First-principles data

| formula | space group | system | functional | paramagnetic gap from the DMFT optics calculation [eV] | reflectance at a wavelength of 5000 nm from dynamical mean-field theory [%] | α_DMFT(λ = 5000 nm) [per μm] | conductivity spectral weight from 0 to 0.5 eV in DMFT, normalised to its band-theory value [%] | solar absorptance αs of a planar surface (DMFT) [%] | visible light transmittance of a 10 nm metal film (DMFT) [%] | measured |
|---|---|---|---|---|---|---|---|---|---|---|
| KCo2As2 | I4/mmm, no. 139 | double counting: fixed, bands: r2scan, kelvin: 600, wavelength: 5000 | r2SCAN+DMFT at 600 K with no U on the anions and a fixed double counting | 0.0 | 83 | 27.7 | 97 | 55 | 46 | KCo2As2 (I4/mmm): band gap 0 eV (a metal, no gap) |